Task: estimate the GGA-PBEsol result for Rb$_2$PtS$_2$ (Immm).
Answer: a-axis length 3.639 angstrom, unit-cell edge length b 7.189 angstrom, unit-cell edge length c 9.797 angstrom, ρ$_{calc}$ 5.574 g/cm^3 and mean distance to the closest neighbouring atom 2.756 angstrom
In the lab, it shows a = 3.64, b = 7.33, c = 9.87 Å (diffraction, on the paper's own axes).